Simulation summary

## BrNbS [F$\bar{4}$3m, No. 216]
r2SCAN+rVV10 results
calculated energy gap: 0.53 eV

## Si2O(BO3)2 [C2]
HSE06 results
calculated energy gap: 7.78 eV

## Sc2OsRh [Fm-3m]
r2SCAN results
calculated energy gap: 0.00 eV

## La2GaPS6 [Pc]
r2SCAN results
calculated energy gap: 2.28 eV

## Pt$_3$Tl [Pm$\bar{3}$m, No. 221]
r2SCAN results
calculated energy gap: 0.00 eV

## Mg$_5$O$_9$V$_4$ [Immm, No. 71]
r2SCAN results
calculated energy gap: 1.70 eV

## rubidium perchlorate (RbClO$_4$) [Cmcm, No. 63]
HSE06 results
calculated energy gap: 7.64 eV

## fluorite hafnium oxide
HSE06 results
calculated energy gap: 5.41 eV
measured: HfO2 (phase not stated): band gap 5.8 eV (approximate value)

## KLaS$_4$Si [P2$_1$, No. 4]
HSEsol results
calculated energy gap: 3.59 eV

## AlF$_6$Li$_2$Na [P4$_2$/n, No. 86]
an optimally tuned hybrid results
calculated energy gap: 14.07 eV

## BeMnO$_4$Si [I$\bar{4}$, No. 82]
PBE results
calculated energy gap: 2.30 eV

## Ba$_7$O$_{12}$ [I4/mmm, No. 139]
GW (G0W0 from HSE06) results
calculated energy gap: 3.96 eV

## Hf$_3$InN [Pm$\bar{3}$m, No. 221]
r2SCAN+rVV10 results
calculated energy gap: 0.00 eV

## CHf$_3$Pt$_3$Ti$_2$ [Cmcm, No. 63]
r2SCAN results
calculated energy gap: 0.00 eV

## AgAuBr$_4$ [C2/c, No. 15]
HSE06 results
calculated energy gap: 1.47 eV

## BiClEu$_2$O$_4$ [P4mm, No. 99]
r2SCAN+rVV10 results
calculated energy gap: 0.00 eV

## wurtzite gallium phosphide
evGW0 results
calculated energy gap: 2.42 eV
measured: GaP (P63mc): band gap 2.19 eV (nanostructure, film, 10 K, photoluminescence excitation)

## CILa [C2/m, No. 12]
HSE06 results
calculated energy gap: 0.00 eV
measured: band gap 0 eV (a metal, no gap)

## Cu$_5$LuS$_4$ [P2/m, No. 10]
HSE06 results
calculated energy gap: 2.24 eV

## HfFeRu2 [Fm-3m]
r2SCAN results
calculated energy gap: 0.00 eV

## TlAuTe4 [P2/c]
HSE06 results
calculated energy gap: 0.00 eV

## Hf2S [P63/mmc]
HSE06 results
calculated energy gap: 0.00 eV

## Ba$_2$BiCuSe$_4$ [Cmc2$_1$, No. 36]
r2SCAN+rVV10 results
calculated energy gap: 1.37 eV

## PbCd2O4 [Pbam]
r2SCAN results
calculated energy gap: 0.27 eV
measured: PbCd2O4 (amorphous): optical gap 1.8 eV

## BrF$_3$Ti [P4/mmm, No. 123]
HSE06 results
calculated energy gap: 0.92 eV

## CrCs$_2$H$_6$Mg [P$\bar{3}$m1, No. 164]
r2SCAN results
calculated energy gap: 0.76 eV

## Al$_2$CaSr [Amm2, No. 38]
r2SCAN results
calculated energy gap: 0.00 eV

## AsAu$_2$Cs [R$\bar{3}$m, No. 166]
HSE06 results
calculated energy gap: 2.07 eV

## BaPtC2 [P4/mmm]
HSE06 results
calculated energy gap: 0.40 eV

## Cl$_6$CuInRb$_2$ [R3, No. 146]
HSE06 results
calculated energy gap: 2.41 eV

## Cs3Y2Br9 [P-3m1]
HSE06 results
calculated energy gap: 4.82 eV

## Ba2BeH6 [I-42m]
HSE06 results
calculated energy gap: 4.05 eV